Within DFT (PBEsol), AsCuMn2Se4 (Cm) (+1% biaxial strain in the (001) plane) is found to have a mean atomic volume of 22.7 Å³ per atom. AlCu (P3m1) was studied in DFT (PBE), where its mean atomic volume equals 13.9 Å³ per atom. Experiment gives AlCu (C2/m) a volume of 14.03 Å³/atom (diffraction). Within DFT (PBEsol), D022 zirconium trialuminide is found to have a mean atomic volume of 17.3 Å³ per atom. Si11Sn (C222) (at 3 GPa) was studied in PET-OMat-S (machine-learned potential), where its mean atomic volume equals 16.0 Å³ per atom. Within r2SCAN+D3(BJ), AgAlSSe (R3m) (-1.5% biaxial strain in the (0001) plane) is found to have a mean atomic volume of 22.7 Å³ per atom. Within SevenNet-l3i5 (machine-learned potential), S10SbTa3 (Pmm2) (remark: doubtful: it relaxed to a cell whose proportions differ from the given one's by over 8%) is found to have a mean atomic volume of 26.4 Å³ per atom. Within DFT (PBEsol), Co6Pd (P-3m1) (-0.75% biaxial strain in the (0001) plane) is found to have a mean atomic volume of 11.0 Å³ per atom. ordered Hf0.5Zr0.5 (Cmmm) (at 4.5 GPa) was studied in DFT (PBE), where its mean atomic volume equals 21.7 Å³ per atom. trigonal elemental selenium (+2% uniaxial strain along [11-20]) was studied in PBE+D3+SOC (remark: doubtful: it relaxed to a cell whose proportions differ from the given one's by over 8%), where its mean atomic volume equals 25.2 Å³ per atom. As measured, unstrained Se (P3121) has a volume of 26.10 Å³/atom (diffraction). AlInN3Y (Imm2) was studied in DFT (PBEsol), where its mean atomic volume equals 11.8 Å³ per atom. Within DFT (PBE), CoNi4Y (Cmmm) is found to have a mean atomic volume of 13.7 Å³ per atom. AsCo2S2Sb (P2_1) (+0.8% biaxial strain in the (001) plane) was studied in PET-MAD-S 1.6 (machine-learned potential), where its mean atomic volume equals 15.7 Å³ per atom. H3Li2Na (P-3m1) (-1% uniaxial strain along [11-20]) was studied in MACE-MPA-0 (machine-learned potential), where its mean atomic volume equals 10.0 Å³ per atom. Within bond-order (force field), wurtzite gallium monoarsenide (P6_3mc) is found to have a mean atomic volume of 22.7 Å³ per atom. When GaAs (F-43m) is measured, the volume is 22.59 Å³/atom (diffraction). CeNi4Zr (F-43m) (+1% uniaxial strain along [111]) was studied in SevenNet-0 (machine-learned potential), where its mean atomic volume equals 14.7 Å³ per atom. Within r2SCAN meta-GGA, HfS8Sn3 (R-3m) is found to have a mean atomic volume of 23.7 Å³ per atom. CaF2-type platinum dialuminide (-1% biaxial strain in the (001) plane) was studied in MEAM (force field), where its mean atomic volume equals 18.7 Å³ per atom. Experiment gives unstrained PtAl2 (Fm-3m) a volume of 17.20 Å³/atom (diffraction). Within PET-OMAD-S (machine-learned potential), Sb2PAs (P-4m2) is found to have a mean atomic volume of 28.4 Å³ per atom. Within DFT-LDA, r-boron nitride is found to have a mean atomic volume of 8.6 Å³ per atom. Experimentally, BN (F-43m) has a volume of 5.91 Å³/atom (diffraction). BrCl5Cs2Pb2 (Cmmm) was studied in DFT (PBEsol), where its mean atomic volume equals 36.2 Å³ per atom. Within EAM (force field), Fe2Ni5 (R-3m) (-0.75% biaxial strain in the (11-20) plane) is found to have a mean atomic volume of 10.8 Å³ per atom. AlB5P6 (Cm) was studied in DFT (PBE), where its mean atomic volume equals 13.1 Å³ per atom. Within Vashishta (force field), moissanite-6H (carborundum) is found to have a mean atomic volume of 10.3 Å³ per atom. In the lab, SiC (P63mc) shows a volume of 10.36 Å³/atom (6-layer polytype, diffraction). Within DFT (PBEsol), Hg3STe2 (P3m1) (remark: doubtful) is found to have a mean atomic volume of 31.5 Å³ per atom. ordered Ge0.25Si0.75 (Cm) (-1% uniaxial strain along [001]) was studied in DFT (PBE), where its mean atomic volume equals 22.8 Å³ per atom. Within DFT (PBE), CSi11 (Pmm2) is found to have a mean atomic volume of 18.6 Å³ per atom. MoRuTaW (F-43m) (+2% biaxial strain in the (001) plane) was studied in AM05, where its mean atomic volume equals 15.7 Å³ per atom. orthorhombic molybdenum hemicarbide was studied in CHGNet 0.3.0 (machine-learned potential), where its mean atomic volume equals 12.6 Å³ per atom. Ta2W (I4/mmm) was studied in PET-OMat-S (machine-learned potential), where its mean atomic volume equals 17.5 Å³ per atom. Within MACE-MPA-0+D3(BJ) (machine-learned potential), La4N2Te3 (Pnnm) is found to have a mean atomic volume of 29.2 Å³ per atom. Within revPBE, BaP2Ru2 (I4/mmm) is found to have a mean atomic volume of 20.5 Å³ per atom. Within DFT (PBEsol), HfZrO4 (P21/c) (-3% biaxial strain in the (001) plane) is found to have a mean atomic volume of 12.1 Å³ per atom.